Calculated properties

Compound; Space group; System; Method; Cell volume per atom [Å3/atom]; lab value
CaMgZn2Al; I-4m2; (001) in-plane biaxial strain of +0.75%; HSE06; 21.4; -
wurtzite-derived Zn2PN3; -; (010) in-plane biaxial strain of -1%; r²SCAN; 10.3; -
L10 AuCu; P4/mmm; under uniaxial strain of +1% in the [110] direction; rVV10+SOC; 15.3; unstrained AuCu (P4/mmm): volume = 14.39 Å³/atom (diffraction)
montroydite (HgO); Pnma; -; LDA; 14.3; volume = 16.07 Å³/atom (diffraction)
PdGe; P4/nmm; -; r2SCAN+rVV10; 15.5; PdGe (Pnma): volume = 15.75 Å³/atom (diffraction)
TiNbP2; P-3m1; -; HSE06; 15.5; -
Sn2CGe; R3m; -; HSE06; 21.9; -
delta-Pd2Al3; P-3m1; external pressure of 4.5 GPa; optB88-vdW; 15.8; -
ScZnGa5; P4/mmm; -; r2SCAN+SOC; 17.6; -
MnGeO3 ilmenite; -; -; PBEsol; 10.4; MnGeO3 (Pbca): volume = 12.07 Å³/atom (diffraction)
B20 CoSi; P213; -1.5% uniaxial strain along [111]; PBEsol; 10.5; -
MnIrCoGe; F-43m; at 12 GPa; r²SCAN; 12.4; -